First-principles data

According to DFT (PBE), a sheet of TlBr (+3.2% biaxial strain in its plane) has an ionization potential of 5.68 eV. According to PET-OMAD-S+D3(BJ) (machine-learned potential), the gallium aluminum nitride Ga3AlN4 (Pm) (+2.4% [010] uniaxial strain) has an energy relative to the unstrained cell of 5.397 meV/atom and a uniaxial stress, positive in tension of 6.505 GPa. According to DFT (PBE), Cs2Sn2Br3I3 (Pmmm) (+1.5% biaxial strain in the (001) plane) has a volume of 46.9 Å³ per atom. According to r²SCAN+rVV10, the strontium copper zinc germanide SrCuZnGe2 (I-4m2) (biaxial ε_∥ = -0.75%, (001) plane) has a calculated band gap of 0.00 eV. According to DFT-LDA, the niobium platinum selenide NbPtSe4 (P2/m) has a density of states within about 0.2 eV of the Fermi level of 0.616 states/eV per atom. At the SevenNet-0+D3(BJ) (machine-learned potential) level, CuPt-ordered Ga2PAs (R3m) shows a volume of 21.4 Å³ per atom. At the DFT (PBE) level, the Co-Cd compound CoCd (P-6m2) shows a density of states within about 0.2 eV of the Fermi level of 1.230 states/eV per atom, a mean Fermi velocity of 2.480 10⁵ m/s, a spin polarisation near the Fermi level of -73.89 % and a largest spin moment on one atom of 1.578 μB. According to DFT (PBEsol), the In-Ga-Bi compound InGa2Bi3 (P3m1) (biaxial ε_∥ = -0.8%, (0001) plane) has a lattice constant a of 4.524 Å, a lattice constant c of 11.32 Å, a density of 7.293 g/cm³, a mean distance to the nearest neighbour of 2.764 Å, a shortest distance from Bi to its first shell of neighbours of 2.736 Å and a longest distance from Bi to its first shell of neighbours of 2.898 Å. According to r2SCAN meta-GGA, the manganese iron cobalt boride MnFe2CoB2 (Cmm2) has a density of states within about 0.4 eV of the Fermi level of 0.546 states/eV per atom, a spin polarisation near the Fermi level of -27.13 % and a largest spin moment on one atom of 2.838 μB. At the rev-vdW-DF2 level, a 2D sheet of tungsten molybdenum sulfide WMoS4 shows an ionization potential of 5.99 eV. According to PET-OMat-S (machine-learned potential), LuPO4 (P6222) has a volume of 13.7 Å³ per atom. In experiments on LuPO4 (I41/amd), the volume is 11.44 Å³/atom (298 K, diffraction). According to PET-OMAD-S (machine-learned potential), the cadmium mercury zinc telluride CdHgZnTe3 (Cm) has a formation energy of -0.30 eV per atom.